Computed values

Cs2PdNiH6 [P-3m1] was studied in HSE06, where its calculated E$_{g}$^dir equals 0.951 eV, its reciprocal of the direction-averaged inverse hole effective mass equals 0.467 m_e, its isotropic shear modulus μ (Hill approximation) equals 9.62 GPa, its aggregate Young's modulus Y (VRH) equals 25.37 GPa, its C11 equals 31.52 GPa and its C12 equals 13.37 GPa.

Within SevenNet-l3i5+D3(BJ) (machine-learned potential), YInN2 [C2/m] is found to have a formation energy from the elements of -0.88 eV per atom.

Cd$_{5}$S$_{2}$SeTe$_{2}$ [#107] was studied in WC, where its density of states N(E) averaged over approximately E$_{F}$ ± 0.2 eV equals 0.169 states/eV per atom.

Within CHGNet 0.3.0 (machine-learned potential), Ba$_{3}$O$_{5}$Zn$_{2}$ [#71] is found to have a softest optical mode frequency at q = 0 (negative if unstable) of -122.0 1/cm.

Within r²SCAN+rVV10, Pt$_{3}$Se$_{4}$Te$_{2}$ [#8] (at p = 4.5 GPa) is found to have a density of states N(E) averaged over approximately E$_{F}$ ± 0.2 eV of 0.304 states/eV per atom.

Mo3Ru2Ni [P-6m2] was studied in r2SCAN, where its density of states N(E) averaged over approximately E$_{F}$ ± 0.2 eV equals 0.826 states/eV per atom, its isotropic shear modulus μ (Hill approximation) equals 103.4 GPa, its aggregate Young's modulus Y (VRH) equals 275.8 GPa, its C11 equals 409.6 GPa, its C12 equals 244.1 GPa and its C13 equals 171.6 GPa.

Al$_{3}$GaIn$_{3}$P$_{7}$ [#160] was studied in PBEsol, where its calculated band gap E$_{g}$ equals 1.06 eV.

Within SevenNet-l3i5 (machine-learned potential), AuCu$_{6}$Sn [#187] is found to have a K$_{0}$ of 130 GPa.

Within AM05, CaPdGaGe [R3m] is found to have a density of states N(E) averaged over approximately E$_{F}$ ± 0.2 eV of 0.426 states/eV per atom and a mean Fermi velocity ⟨v$_{F}$⟩ of 6.144 10⁵ m/s.

GdH$_{3}$ [#194] ((0001) in-plane biaxial strain of -1%) was studied in r2SCAN, where its volume equals 9.8 A^3/atom. Measurements on unstrained GdH3 (P-3c1) find a volume of 10.13 Å³/atom (diffraction).

Within MEAM (force field), Co$_{3}$Fe$_{2}$Ni$_{3}$ [#6] is found to have an isotropic shear modulus μ (Hill approximation) of 89.06 GPa, an aggregate Young's modulus Y (VRH) of 235.6 GPa, a highest Γ-point phonon frequency of the simulation cell of 418.3 1/cm, a polycrystalline Poisson's ratio ν (Hill average) of 0.323, a speed of sound (longitudinal, polycrystalline) of 6.319 km/s and an isotropic aggregate V$_{S}$ of 3.235 km/s.

AuCl$_{4}$K [#14] was studied in HSE06@PBE, where its calculated band gap E$_{g}$ equals 2.75 eV.

2H-CuO$_{2}$Sc (uniaxial ε_[0001] = +1.5%, ε$_{⊥}$ = 0) was studied in GLLB-SC, where its calculated band gap E$_{g}$ equals 4.18 eV. Experimentally, unstrained CuO2Sc (phase not stated) has a band gap of 3.5 eV.

hexagonal Mn3Ge [P63/mmc] (-0.75% uniaxial strain along [0001]) was studied in MS-PBEl, where its density of states N(E) averaged over approximately E$_{F}$ ± 0.2 eV equals 0.627 states/eV per atom, its degree of spin polarisation around E$_{F}$ equals -10.87 % and its maximum spin magnetic moment on a single atom equals 3.266 μB. In experiments on unstrained Mn3Ge (hexagonal, breathing kagome, P63/mmc), the ordered moment is 2.2 μB (for Mn, 10 K, polarized neutron diffraction).

NiTe$_{2}$ [#166] was studied in HSE06+D3(BJ), where its density of states N(E) averaged over approximately E$_{F}$ ± 0.2 eV equals 0.434 states/eV per atom and its mean Fermi velocity ⟨v$_{F}$⟩ equals 5.963 10⁵ m/s.

Within PBEsol, BaHITe [#186] is found to have a volume of 35.6 A^3/atom.

Within MS-PBEl, Cu$_{2}$MnO$_{6}$Te [#146] ((0001) biaxial strain, ε$_{∥}$ = +1.5%, ε$_{⊥}$ = 0) is found to have a net spin moment of 0.40 μB/atom.

LaO$_{6}$OsSb [#149] was studied in vdW-DF-cx (remark: doubtful: the gap is so narrow that the bands may be inverted), where its electron effective mass equals 1.12 m_e.

Within PET-OMat-S (machine-learned potential), Al$_{4}$Ni$_{3}$Rh [#123] is found to have a formation energy from the elements of -0.74 eV per atom.

Within r2SCAN, AgAuNiSn [#156] is found to have a volume of 17.6 A^3/atom.

Within HSE06, Li$_{2}$RbSeTeTl [#6] is found to have a calculated E$_{g}$^dir of 2.235 eV.

Within r2SCAN, Ti3GeO [Pm-3m] (on the lattice of Ti3PbO) is found to have a net spin moment of 0.79 μB/atom.

MnPd [P4/mmm] (-0.75% uniaxial strain along [001]) was studied in PBEsol, where its lattice parameter a equals 2.792 Å, its c lattice constant equals 3.593 Å, its theoretical density equals 9.568 g cm⁻³, its avg. NN distance r$_{NN}$ equals 2.669 Å, its shortest Mn nearest-neighbour distance equals 2.669 Å and its maximum first-shell Mn–neighbour separation r$_{max}$ equals 2.792 Å. Measurements on unstrained MnPd (P4/mmm) find a = 2.877, c = 3.585 Å (diffraction).

BaCuFSe [#129] was studied in PET-MAD-S 1.6 (machine-learned potential), where its volume equals 20.4 A^3/atom.